DFT results

Within DFT-r2SCAN, CaCuP (space group P63/mmc, No. 194) is found to have a bulk modulus K of 80 GPa.
LuCo2Ge2 (space group I4/mmm, No. 139) (-3% uniaxial strain along [001]) was studied in DFT-PBEsol, where its density of states within about 0.2 eV of the Fermi energy equals 0.715 states/eV per atom, its strain-induced change in total energy equals 6.948 meV/atom and its uniaxial normal stress (compression negative) equals -4.765 GPa.
Within HISS, Pd3S2 (space group R32) (remark: without LO-TO splitting) is found to have a highest phonon wavenumber at q = 0 (without LO–TO splitting) of 284 1/cm.
barium hexafluorotitanate (BaTiF6) (space group R-3m, No. 166) (+2.4% uniaxial strain along [11-20], other dimensions held) was studied in DFT-r2SCAN, where its orientationally averaged electronic relative permittivity εr,∞ equals 2.495 and its isotropically averaged refractive index n(λ → ∞) equals 1.579.
Within DFT-r2SCAN, Mg3SnS4 (space group P4/mmm) (+5.4% shear strain between [100] and [001]) is found to have a density of states within about 0.2 eV of the Fermi energy of 0.018 states/eV per atom, a strain-induced change in total energy of 6.850 meV/atom and a shear stress of 2.067 GPa.
LuGa2AlO6 (space group R-3, No. 148) was studied in DFT-PBEsol, where its hole conductivity effective mass (directional harmonic mean) equals 2.189 m0, its isotropic shear modulus μ (Hill approximation) equals 94.55 GPa, its VRH Young's modulus equals 240.7 GPa, its elastic constant C11 equals 373.2 GPa and its elastic constant C12 equals 142.7 GPa.
Zr2HfN3 (space group Immm, No. 71) was studied in SOGGA, where its volume per atom equals 11.6 Å³/atom.
discandium carbide (Sc2C) (space group P-3m1, No. 164) was studied in DFT (LDA), where its density of states within about 0.2 eV of the Fermi energy equals 0.937 states/eV per atom and its mean magnitude of the group velocity on the Fermi surface equals 2.137 10⁵ m/s.
NbCuZn (space group Cmcm) was studied in MACE-MPA-0 (machine-learned potential), where its lowest zone-centre optic mode frequency (negative when imaginary) equals 59.23 1/cm.
lithium orthovanadate (Li3VO4) (space group I-42m, No. 121) was studied in LDA+U, where its volume per atom equals 10.0 Å³/atom. Experiment gives Li3VO4 (Pmn21) a volume of 10.65 Å³/atom (diffraction).
CrVO4-type indium phosphate was studied in DFT-HSE06, where its theoretical minimum direct band gap equals 4.761 eV.
Within SevenNet-l3i5 (machine-learned potential), BaSrICl3 (space group R3m) is found to have an elastic Debye temperature θD of 137.2 K.
CsRb2Na3As2 (space group R-3m) was studied in DFT-HSE06, where its ΔHf equals -0.37 eV per atom.
α-SnS (space group Pnma) (-2.4% biaxial strain in the (010) plane) was studied in DFT-HSE06, where its theoretical minimum direct band gap equals 1.525 eV. Experimentally, unstrained SnS (orthorhombic puckered-layer (Pmcn), Pnma) has a smallest direct gap of 1.28 eV (300 K, polarized reflection/transmission).
Within SevenNet-0 (machine-learned potential), Nb4VRu (space group P4/mmm) is found to have an elastic constant C44 of 14.88 GPa, a Poisson's ratio (Hill) of 0.450, a longitudinal sound velocity vl (polycrystalline) of 5.020 km/s, an aggregate shear-wave velocity VS of 1.518 km/s and an elastic Debye temperature θD of 200.7 K.
ordered In0.5Ga0.5Se (space group Pmn21, No. 31) was studied in DFT-PBEsol, where its ΔHf equals -0.46 eV per atom.
NbW (space group Cmmm, No. 65) was studied in DFT-r2SCAN, where its ρ(300 K) equals 5.3 μΩ cm.
Within DFT-r2SCAN, Ti3RhAl3Sn2 (space group P-62m, No. 189) is found to have a ΔHf of -0.41 eV per atom.
TaCu2In (space group Fm-3m, No. 225) (+1% biaxial strain in the (110) plane) was studied in DFT-PBEsol, where its theoretical VBM–CBM gap equals 0.00 eV.
Within DFT-PBEsol, Y2ScInO (space group P4/mmm) is found to have an elastic constant C33 of 168.3 GPa, an elastic constant C44 of 63.69 GPa, a Poisson's ratio (Hill) of 0.252, a longitudinal sound velocity vl (polycrystalline) of 5.324 km/s, an aggregate shear-wave velocity VS of 3.065 km/s and an elastic Debye temperature θD of 374.8 K.
Within optPBE-vdW, beta-mercury sulfide (space group F-43m, No. 216) (+3% biaxial strain in the (001) plane, other dimensions held) is found to have a lowest zone-centre optic mode frequency (negative when imaginary) of 122.3 1/cm.
Within PET-OMat-S (machine-learned potential), HgGa4Bi4Te (space group R3m, No. 160) is found to have an isotropic shear modulus μ (Hill approximation) of 17.42 GPa, a VRH Young's modulus of 44.82 GPa, an elastic constant C11 of 60.60 GPa, an elastic constant C12 of 22.47 GPa, an elastic constant C13 of 20.09 GPa and an elastic constant C33 of 68.06 GPa.
Within PET-MAD-S 1.6 (machine-learned potential), ZrTi2Pd3Zn6 (space group Imm2, No. 44) is found to have a ΔHf of -0.45 eV per atom.
Within MACE-MPA-0 (machine-learned potential), D03 Fe3Ge (-1.2% uniaxial strain along [111]) (remark: without LO-TO splitting) is found to have a highest phonon wavenumber at q = 0 (without LO–TO splitting) of 256 1/cm.
calcium orthostannate (Ca2SnO4) (space group Pbam, No. 55) (+3% biaxial strain in the (001) plane, other dimensions held) was studied in PET-MAD-S 1.6 (machine-learned potential), where its strain-induced change in total energy equals 20.24 meV/atom and its average of the two in-plane principal stresses (tension taken as positive) equals 7.762 GPa.
Within PET-OMat-S (machine-learned potential), WSi2C3 (space group Imm2, No. 44) is found to have a lowest zone-centre optic mode frequency (negative when imaginary) of 146.0 1/cm.
Within DFT-r2SCAN, KBrI2 (space group P63/mmc, No. 194) is found to have a ΔHf of -0.98 eV per atom.
InGa3BSb5 (space group R3m) was studied in DFT-r2SCAN, where its ρ_calc equals 5.616 g/cm³, its mean nearest-neighbour distance equals 2.566 Å, its a equals 4.276 Å, its c-axis lattice parameter equals 52.85 Å and its mean radius of the first coordination shell around the antimony site equals 2.630 Å.
ordered Mg0.5Hg0.5Te (space group P3m1, No. 156) was studied in r²SCAN+rVV10 (remark: doubtful: it includes the strain energy of another functional's geometry), where its ΔHf equals -0.58 eV per atom.
ordered Cs0.5Rb0.5Br (space group P-6m2, No. 187) (1 + 1 superlattice) was studied in DFT-r2SCAN, where its εs equals 5.0.
ZnCdGeSiAs4 (space group I-4) was studied in DFT-r2SCAN, where its volume per atom equals 23.3 Å³/atom.
CsCdBiCl6 (space group P312, No. 149) was studied in DFT-r2SCAN, where its ρ_calc equals 3.379 g/cm³, its mean nearest-neighbour distance equals 2.751 Å, its a equals 6.994 Å, its c-axis lattice parameter equals 7.737 Å and its average of the 6 shortest interatomic distances from the Cs site equals 3.503 Å.